Calculated properties

Within PET-OMAD-S (machine-learned potential), the (11-20) facet of Pb3GeSn2 [P3m1, no. 156] (film 9.5 angstroms in thickness) is found to have a surface energy per unit area of 0.48 J m⁻².

The (110) facet of α-molybdenum monoboride (film 6.6 angstroms in thickness) was studied in PBEsol (remark: doubtful: it includes the strain energy of another functional's geometry), where its surface energy per unit area equals 3.03 J m⁻².

Tin on the arsenic site in ilmenite-type lithium metaarsenate (Sn doping level: 25%) was studied in r2SCAN, where its calculated widest band gap in the vicinity of the Fermi level equals 3.037 eV and its calculated highest occupied to lowest unoccupied eigenvalue gap equals 0.000 eV.

Within PBE, the (001) facet of YSc2N3 [Cmcm, no. 63] (film 7.0 angstroms in thickness) is found to have a surface energy per unit area of 1.00 J m⁻².

Within PBE, the (100) facet of LiBeP [P4/nmm, no. 129] (film 7.2 angstroms in thickness) is found to have a CBM depth below vacuum of 2.76 eV.

Within rev-vdW-DF2, a two-dimensional (2D) nanosheet of boron arsenide (BAs) [P6_3/mmc, no. 194] (4L) is found to have a cleaving energy of 0.31 J m⁻².

Sc5InN6 [C2/m, no. 12] was studied in PBEsol, where its directionally averaged hole effective mass (harmonic mean) equals 0.354 mₑ, its Voigt–Reuss–Hill shear modulus equals 146.1 GPa, its E_VRH equals 354.7 GPa, its VRH Poisson's ratio equals 0.214 and its v_L (polycrystal) equals 8.848 km s⁻¹.

Oxygen on the nitrogen site (site 3 of 4) in Si2GeN4 [P2_1/m, no. 11] (substituted fraction x = 1/16) was studied in r2SCAN (remark: doubtful: it includes the strain energy of another functional's geometry), where its substitutional energy equals 0.24 eV.

Within r²SCAN+rVV10, a neutral missing yttrium atom in M'-yttrium tantalate (24-atom host supercell) is found to have a total magnetization of the cell of 3 Bohr magnetons and a highest spin moment of any atom of 0.540 Bohr magnetons.

A (001) film of PtAl (about 10 Å thick, with Ga for the outermost Al) was studied in r2SCAN, where its density of states within about 0.2 eV of the Fermi energy equals 0.257 states/eV per atom.

α-cristobalite-like carbon dioxide was studied in MACE-MPA-0 (machine-learned potential), where its volume per atom equals 8.0 Å³ per atom. Experiment gives CO2 (Pa-3) a volume of 14.82 Å³/atom (150 K, diffraction).

Within PBE, Mg3Zn3SSe5 [Cm, no. 8] is found to have a volume per atom of 24.6 Å³ per atom.

The (001) facet of Zn2Al5 [C2/m, no. 12] (film 8.3 angstroms in thickness) was studied in rev-vdW-DF2, where its electron work function equals 4.31 eV.

Sn2Mo2SSe7 [P3m1, no. 156] was studied in rev-vdW-DF2, where its density of states within about 0.4 eV of the Fermi energy equals 0.377 states/eV per atom.

Within revPBE, a neutral boron self-interstitial in AlBP2 [P-4m2, no. 115] (32-atom host supercell) is found to have a total magnetization of the cell of 1 Bohr magnetons and a highest spin moment of any atom of 0.166 Bohr magnetons.

A (110)-oriented film of lanthanum monoselenide (LaSe) (thickness of about 8 Å, with substitution of the outermost La by Y) was studied in PBEsol, where its mean nearest-neighbor separation equals 2.871 Å, its vertical distance between the top and bottom atoms equals 6.415 Å and its minimum distance d_min from a substitution site to any atom in the rest of the slab equals 2.731 Å.

Within PW91, RuRh [R-3m, no. 166] (remark: doubtful: it includes the strain energy of another functional's geometry) is found to have a formation energy per atom of 0.07 eV per atom.

Te substituting for Sb in Al3PAsSb [Cm] (1 in 6) was studied in PBEsol, where its calculated widest band gap in the vicinity of the Fermi level equals 0.824 eV and its calculated highest occupied to lowest unoccupied eigenvalue gap equals 0.000 eV.

Within PET-MAD-S 1.6 (machine-learned potential), the (11-20) facet of RhPt [R-3m, no. 166] (film 9.7 angstroms in thickness) is found to have a surface energy per unit area of 2.34 J m⁻².

A neutral Cu interstitial in alpha-CsHF2 [I4/mcm] (32-atom cell, from the pure elements) was studied in MACE-MPA-0 (machine-learned potential), where its formation energy equals 2.64 eV.

ordered Sn0.25Ge0.75 [R3m, no. 160] was studied in PBE, where its volume per atom equals 27.0 Å³ per atom.

Within rev-vdW-DF2, tantalum on the tungsten site (site 1 of 3) in W3MoSe7Te [Cm, no. 8] (substituted fraction x = 1/6) (remark: doubtful: it includes the strain energy of another functional's geometry) is found to have a substitutional energy of -0.57 eV.

Pb substituting for Al (site 3 of 5) in WMoAl10 [P312] (1 in 30) was studied in MACE-MPA-0 (machine-learned potential), where its substitutional energy equals 2.08 eV.

Within vdW-DF, Cd6Te2S3Se [Cm] is found to have a m_e* of 0.07 mₑ.

The (11-20) facet of ScY2AlO6 [P-6m2, no. 187] (film 3.5 angstroms in thickness) was studied in MACE-MPA-0 (machine-learned potential), where its surface energy per unit area equals 0.84 J m⁻².

Within SevenNet-0 (machine-learned potential), the (10-10) facet of hexagonal InGaO3 [P6_3/mmc, no. 194] (film 11.4 angstroms in thickness) is found to have a surface energy per unit area of 0.81 J m⁻².

A two-dimensional (2D) nanosheet of 1T-platinum diselenide (3L) was studied in PBE (remark: doubtful), where its density of states within about 0.2 eV of the Fermi energy equals 0.160 states/eV per atom.

Within PBE, the (11-20) facet of Al3NPAs [P3m1, no. 156] (film 5.5 angstroms in thickness) is found to have a CBM depth below vacuum of 4.44 eV.

Within PBE+D3(BJ), As substituting for Te in ZrSeTe [P-6m2] (25% As) is found to have an average bond length at the dopant site (3 nearest neighbors) of 2.596 Å and a relative variation of the volume per atom of -3.537 %.

Ag2BiNbO6 [R3, no. 146] was studied in MACE-MPA-0 (machine-learned potential), where its highest Gamma-point phonon wavenumber of the calculated cell equals 637.8 cm⁻¹.

Boron on the silicon site in TaSiC2 [P6_3mc, no. 186] (substituted fraction x = 1/8) was studied in PBE, where its substitutional energy equals 1.68 eV.

The (110) facet of L10 AuAg (film 6.2 angstroms in thickness) was studied in PW91, where its electron work function equals 4.43 eV.